Calculated properties

crystal	space group	method	remark	volume [Å³ per atom]	experiment
B$_4$AlSb$_2$As$_3$	Imm2	PET-OMAD-S (machine-learned potential)	-	17	-
YHfZrTi	Cm	PET-OMat-S (machine-learned potential)	-	24	-
InSe	Pnnm	DFT (LDA)	doubtful: it relaxed to a cell whose proportions differ from the given one's by over 8%	25	-
MnCoB$_2$	Pmn2$_1$	SevenNet-l3i5 (machine-learned potential)	-	8	-
Cs$_2$AgInBr$_2$Cl$_4$	I4/mmm	RPBE	-	34	-
MoAg	P2$_1$/m	PET-OMat-S (machine-learned potential)	-	17	-
BiTaO$_4$	Pmn2$_1$	DFT (PBEsol)	-	14	BiTaO4 (Pnna): volume 13.72 Å³/atom (diffraction)
α-WP$_2$	-	DFT (PBEsol)	-	14	volume 14.60 Å³/atom (diffraction)
FeCo2Ni	I-4m2	PET-OMat-S (machine-learned potential)	-	11	-
δ-AuSn	-	DFT (PBE)	-	24	volume 22.35 Å³/atom (diffraction)
Hf$_2$ZrTiN$_4$Br$_4$	Fmm2	r²SCAN+D3(BJ)	-	20	-
InGaSSe	P3m1	PET-MAD-S 1.6+D3(BJ) (machine-learned potential)	-	25	-